First-principles data

ordered GaP0.8As0.2 in I-4, no. 82 by PBEsol → theoretical smallest direct gap 1.516 eV [lab value: GaP0.8As0.2 (alloy, F-43m): smallest direct gap 2.44 eV (polycrystal, 1e+17 carriers per cm³, 300 K, electroreflectance)]
ordered CsCuClI0.5Br0.5 in Amm2, no. 38, ε_[001] = +1.5%, uniaxial by HSE06 → longest distance from Cs to its first shell of neighbours 3.520 Å, mean transverse strain -0.504 %
B2 RuV, +3% equibiaxial strain in (110), other strain components zero by PBEsol → density of states within about 0.2 eV of the Fermi level 1.807 states/eV per atom, mean Fermi velocity 2.712 10⁵ m/s, energy relative to the unstrained cell 41.95 meV/atom, mean in-plane stress, positive in tension 15.68 GPa
As2GaN2Sb3 in Cmm2, no. 35, constrained to the In3GaN2As2 lattice by LDA → density of states within about 0.2 eV of the Fermi level 0.326 states/eV per atom
ordered LiMg0.5Cd0.5P in P-4m2, no. 115 by PBEsol on HSE06 bands + spin-orbit coupling → hole mobility at 300 K (mean over directions) 84.38 cm²/(V s), hole mobility at 300 K (in the basal plane) 87.47 cm²/(V s), hole mobility at 300 K (along c) 78.20 cm²/(V s)
ordered MgSe0.5Te0.5 in R3m, no. 160 by LAK → energy of formation -1.2 eV per atom
delafossite silver indium oxide, +1.6% equibiaxial strain in (11-20), other strain components zero by PBEsol+D3(BJ) (remark: doubtful: the gap is so narrow that the bands may be crossed or inverted) → theoretical smallest direct gap 0.782 eV [lab value: unstrained AgInO2 (3-layer polytype, R-3m): smallest direct gap 3.0 eV (powder, diffuse reflectance)]
GaN2Y in P-4m2, no. 115, +1% [100] uniaxial strain, lateral dimensions fixed by HSE06 → theoretical band gap 1.6 eV
InHCl in Immm, on the lattice of InHBr by DSH → theoretical smallest direct gap 3.452 eV
Ba2AgSb in Fm-3m by LDA → volume 33 Å³ per atom
AgScSe2 in P2/m, no. 10 by PET-OMat-S (machine-learned potential) → shear modulus (Hill average) 17.22 GPa, Young's modulus (Hill average) 46.37 GPa, Poisson's ratio (Hill average) 0.346, longitudinal speed of sound in a polycrystal 3.713 km/s, transverse speed of sound in a polycrystal 1.800 km/s, elastic Debye temperature 208.0 K
AlSbTi in P4/nmm, no. 129 by PBEsol → resistivity at 300 K 33 μΩ cm
CdGaNi in Amm2, no. 38 by PET-OMat-S (machine-learned potential) (remark: without LO-TO splitting) → top optical phonon 265 cm⁻¹
Br6Cu2Sn in R-3, no. 148, pressurized to 4 GPa by optB88-vdW → lowest optical phonon at the zone centre (negative if imaginary) 56.69 cm⁻¹
alpha-tin monosulfide, +2.4% biaxial strain parallel to (010) by vdW-DF-cx (remark: doubtful: it relaxed to a cell whose proportions differ from the given one's by over 8%) → theoretical band gap 0.5 eV [lab value: unstrained SnS (Pnma): band gap 1.1 eV]
W5Au in Cmmm, on the lattice of Ta5Au by HSE06 (remark: without LO-TO splitting) → top optical phonon 171 cm⁻¹
C3Ge4Pb in P3m1, no. 156 by PBEsol (remark: without LO-TO splitting) → top optical phonon 814 cm⁻¹
La2TlO4F in C2/m by LDA → theoretical smallest direct gap 1.662 eV
calcium orthostannate (Ca2SnO4) in Pbam, no. 55, -1.5% biaxial strain parallel to (001) by PBEsol (remark: without LO-TO splitting) → top optical phonon 613 cm⁻¹
CSi2 in C2/m, no. 12 by r2SCAN → mean distance from the C site to its 4 nearest neighbours 1.856 Å
MnNi3 in R-3m, no. 166 by LDA (VWN) → density of states within about 0.4 eV of the Fermi level 1.287 states/eV per atom, spin polarisation near the Fermi level 19.59 %, largest spin moment on one atom 2.981 μB [lab value: MnNi3 (Pm-3m): ordered moment 3.2 μB (for Mn, ordered alloy)]
corundum vanadium sesquioxide, -1% biaxial strain parallel to (11-20) by PBEsol+DMFT → largest lasting moment of a d shell in the paramagnet 1.069 μB, largest instantaneous moment of a d shell 1.879 μB, mass enhancement of the quasiparticles 2.996
PdPt in C2/m, no. 12 by HSE12s → volume 15 Å³ per atom
calcium hexafluorosilicate (CaSiF6) in Fm-3m, no. 225 by r2SCAN+rVV10+SOC → theoretical band gap 8.2 eV
ordered LiMg0.5Hg0.5Sb in P-4m2, no. 115 by PBEsol → shear modulus (Hill average) 22.40 GPa, Young's modulus (Hill average) 56.82 GPa, elastic constant C11 76.14 GPa, elastic constant C12 18.87 GPa, elastic constant C13 28.63 GPa
Pb2Zn2Se3Te in Cm by r2SCAN → lowest optical phonon at the zone centre (negative if imaginary) 34.00 cm⁻¹
manganese aluminum (MnAl) in P4/mmm, no. 123 by MACE-MPA-0 (machine-learned potential) → lowest optical phonon at the zone centre (negative if imaginary) 260.8 cm⁻¹
1T-HfSe2 in P-3m1 by rev-vdW-DF2 → volume 25 Å³ per atom
W2Rh2CuAl3 in P4mm, on the lattice of W2Ag2CuAl3 by r2SCAN → mean distance to the nearest neighbour 2.677 Å, mean distance from the Rh site to its 12 nearest neighbours 2.719 Å
B2MoSc in Amm2, no. 38 by LDA → energy of formation -0.6 eV per atom
NiAs-type CoS in P63/mmc by HSE06 → volume 12 Å³ per atom [lab value: volume 12.66 Å³/atom (diffraction)]
PtS3Se3Zr2 in P3m1, no. 156 by r2SCAN+rVV10 (remark: doubtful: it includes the strain energy of another functional's geometry) → energy of formation -1.3 eV per atom